Computed values

tetragonal GaV₄Ge (P4/mmm) was studied in rSCAN, where its DOS near E_F (about ±0.2 eV) equals 0.712 states/eV per atom. tetragonal Fe₂LaSi₂ (I4/mmm) was studied in HISS, where its volume per atom equals 16.0 Å³ per atom. hexagonal InPt₅ (P-62m) ((0001)-plane biaxial strain: +0.8%) was studied in PET-OMat-S (machine-learned potential) (remark: without LO-TO splitting), where its highest optical phonon frequency at Γ equals 177 cm⁻¹. Within r²SCAN+SOC, LuTaGe4 (Amm2) is found to have a DOS near E_F (about ±0.2 eV) of 0.241 states/eV per atom. Within GGA-PBEsol, tetragonal In₆TiZrSc₄ (I4/mmm) is found to have a spin polarization near E_F of 15.53 % and a maximum site-projected spin moment of 0.360 μ_B. orthorhombic Ru₂WNbTa₂ (Cmmm) (-1.5% strain applied along the [001] axis) was studied in GGA-PBEsol, where its frequency of the lowest Γ-point optical mode (negative values denote imaginary frequencies) equals 101.5 cm⁻¹. orthorhombic AuLaS₂ (Pmma) was studied in MACE-MPA-0 (machine-learned potential), where its bulk elastic modulus equals 49 GPa. orthorhombic AgSrO₂ (Cmmm) was studied in SG4, where its DOS near E_F (about ±0.2 eV) equals 0.179 states/eV per atom. Within GGA-PBEsol, monoclinic SnCaAu₂Se₂Te₂ (C2) (remark: doubtful) is found to have an ε_s of 17.4. orthorhombic RhRu₂ScB₂ (Cmmm) was studied in PET-OMat-S (machine-learned potential) (remark: without LO-TO splitting), where its highest optical phonon frequency at Γ equals 654 cm⁻¹. Within LDA (VWN), tetragonal ordered Sc₀.₅Ga₀.₅N (P4/nmm) (at the lattice parameters of ScInN₂) is found to have a calculated energy gap of 0.66 eV. tetragonal PtNiCu₂ (P4/mmm) (at the lattice parameters of Cu₂NiCo) was studied in GGA-PBEsol (remark: doubtful: the average over energy may be far from the value at the Fermi level itself, and can even change the other way), where its DOS near E_F (about ±0.2 eV) equals 1.049 states/eV per atom. Within r²SCAN, wurtzite InN (+1.5% shear, axes [1-100] and [0001]) is found to have a frequency of the lowest Γ-point optical mode (negative values denote imaginary frequencies) of 87.00 cm⁻¹. tetragonal AlCu₂Ta (P4mm) was studied in GGA-PBEsol, where its c13 equals 149.1 GPa, its c33 equals 180.3 GPa, its c44 equals 123.2 GPa, its directionally averaged bare plasma frequency equals 5.210 eV, its bare in-plane plasma frequency ω_p,ab equals 5.357 eV and its unscreened plasma frequency along c equals 4.903 eV. Within r²SCAN, monoclinic Cd₃ZnTe₃S (Cm) (remark: doubtful: a label or description may not fit the structure that was computed) is found to have an avg. 1NN shell distance (Zn site) of 2.353 Å. Within PET-OMat-S+D3(BJ) (machine-learned potential), Bi2VSbO8 (I-4) is found to have a volume per atom of 13.4 Å³ per atom. Within SevenNet-l3i5 (machine-learned potential), RuIr4 (R-3m) is found to have a c44 of 107.4 GPa, a Voigt-Reuss-Hill Poisson ratio ν_VRH of 0.344, a speed of sound (longitudinal, polycrystalline) of 5.064 km/s, a shear sound speed (polycrystalline) of 2.471 km/s and a Debye temperature Θ_D from the average sound velocity of 339.7 K. monoclinic ordered InSe₀.₂₅S₀.₇₅ (Cm) ((100)-plane biaxial strain: +1%) was studied in HSE06+D3(BJ), where its calculated energy gap equals 1.29 eV. Within RS-DDH, Ca2InSbO6 (C2/m) (+1.6% biaxial strain in the (100) plane) is found to have a calculated min. direct gap of 4.606 eV. When unstrained Ca2InSbO6 (P21/c) is measured, the band gap is 4.5 eV (powder, diffuse reflectance). B11 TiAg (P4/nmm) was studied in EAM (force field), where its frequency of the lowest Γ-point optical mode (negative values denote imaginary frequencies) equals 84.35 cm⁻¹. Sc2Al3Ge (R-3m) was studied in MACE-MPA-0 (machine-learned potential), where its formation energy equals -0.46 eV per atom. Within G0W0+BSE, monoclinic Mg₂SiGeO₆ (C2/m) is found to have a refractive index at 589 nm including excitonic effects of 1.841. MnAg8 (I4/mmm) was studied in HSE (remark: not the ground state), where its formation energy equals -0.01 eV per atom. Within r²SCAN, NaLi2As (R3m) is found to have a formation energy of -0.69 eV per atom. rhombohedral ZnSrO₂ (R-3m) was studied in vdW-DF, where its average electron effective mass equals 0.51 m_e. Within PET-OMAD-S (machine-learned potential), rhombohedral CuNi₂PdSc₄ (R-3m) (+4.5% shear, axes [0001] and [1-100]) (remark: without LO-TO splitting) is found to have a highest optical phonon frequency at Γ of 271 cm⁻¹. Within HSE03, trigonal Zn₂HgMgTe₄ (P3m1) is found to have a calculated energy gap of 1.14 eV. Within PET-OMAD-S (machine-learned potential), rhombohedral GeTe ((10-10)-plane biaxial strain: -0.8%) is found to have a lattice thermal conductivity (κ_xx + κ_yy + κ_zz)/3 at 300 K of 5.751 W/(m K), a κ_L perpendicular to c at 300 K of 5.854 W/(m K), a c-axis lattice thermal conductivity at 300 K of 5.546 W/(m K) and an average lattice thermal conductivity of the isotopically pure crystal at 300 K of 5.891 W/(m K). In the lab, unstrained GeTe (R3m) shows a thermal conductivity of 7 W/(m K) (300 K), a thermal conductivity of 1.75 W/(m K) (polycrystal, 295 K, less the electrons' part, laser flash) and a thermal conductivity of 8 W/(m K) (300 K). tetragonal Cd₂Au₂La (I4/mmm) was studied in WC, where its volume per atom equals 22.8 Å³ per atom. tetragonal GaPtV₂ (P4/mmm) was studied in WC, where its DOS near E_F (about ±0.2 eV) equals 1.028 states/eV per atom and its mean magnitude of the group velocity on the Fermi surface equals 3.153 10⁵ m/s. Within GGA-PBEsol, TiO₂(B) (+0.5% strain applied along the [001] axis) is found to have a frequency of the lowest Γ-point optical mode (negative values denote imaginary frequencies) of 123.0 cm⁻¹, a relative permittivity ε_r (electronic contribution, averaged over directions) of 6.069 and a directionally averaged long-wavelength refractive index of 2.463. Experiment gives unstrained TiO2 (phase not stated) a refractive index of 2.9 (at 488 nm, 298 K). Experiment gives unstrained TiO2 (rutile, P42/mnm) an electronic permittivity of 7 (single crystal, direction not clearly stated). Within r²SCAN, cubic ZrS₂ (Fd-3m) (remark: without LO-TO splitting) is found to have a highest optical phonon frequency at Γ of 330 cm⁻¹. Experimentally, ZrS2 (P-3m1) has a highest zone-centre phonon of 335 cm⁻¹ (Raman at room temperature).